DFT results

HSE gives MoP (space group P-6m2) (remark: without LO-TO splitting) a highest phonon wavenumber at q = 0 (without LO–TO splitting) of 423 cm^-1. Measurements on it find a highest zone-centre phonon of 409 cm⁻¹ (single crystal, Raman at room temperature). optB88-vdW predicts that BaCa2LaCu (space group P4/mmm) has a cell volume per atom of 37.4 Å3/atom. optB88-vdW predicts that TaIr (space group No. 123) has a density of states N(E) averaged over approximately EF ± 0.2 eV of 0.754 states/eV per atom, a mean Fermi speed of 6.298 10⁵ m/s, a G_VRH of 109.2 GPa, a Hill Young's modulus EH of 289.7 GPa, an elastic constant C11 of 451.8 GPa and an elastic constant C12 of 165.9 GPa. HSE predicts that LiCa4Ga3N6 (space group No. 229) (remark: without LO-TO splitting) has a highest phonon wavenumber at q = 0 (without LO–TO splitting) of 971 cm^-1. PET-MAD-S 1.6 (machine-learned potential) gives ordered Sn0.4Ge0.6S0.4Se0.6 (space group No. 160) (at 1 GPa) a cell volume per atom of 23.8 Å3/atom. GGA-PBEsol gives InGaAlP2As (space group Cm) a directionally averaged hole effective mass (harmonic mean) of 0.177 m_0, a G_VRH of 39.60 GPa, a Hill Young's modulus EH of 100.7 GPa, a largest normal-mode wavenumber at the simulation cell's Brillouin-zone center of 424.9 cm^-1, an E_mix (ref. Ga2AlP2As and In2AlP2As, both Cm) of 7.854 meV/atom and a Poisson's ratio (Hill) of 0.272. r²SCAN gives Zr2InMg (space group No. 123) a mass density of 6.004 g/cc, an average nearest-neighbor distance ⟨dNN⟩ of 3.122 Å, a lattice constant a of 3.135 Å, a c lattice constant of 9.049 Å and an average distance from the Mg site to its 12 nearest neighbors of 3.190 Å. PET-OMat-S (machine-learned potential) predicts that delafossite CuGaO2 (space group R-3m) has a cell volume per atom of 11.4 Å3/atom. As measured, it has a volume of 11.32 Å³/atom (diffraction). MS1 gives Rb2PdH6 (space group No. 225) a cell volume per atom of 17.6 Å3/atom. HSE gives PdNi3Si2 (space group No. 99) a density of states N(E) averaged over approximately EF ± 0.2 eV of 0.111 states/eV per atom. PET-OMAD-S (machine-learned potential) predicts that Ba2MgAl2As4 (space group C2/m) has a formation energy per atom of -0.81 eV per atom. GGA-PBEsol predicts that W3Te4 (space group No. 176) (uniaxial strain ε = +3% along [1-100]) has a calculated bandgap of 0.00 eV.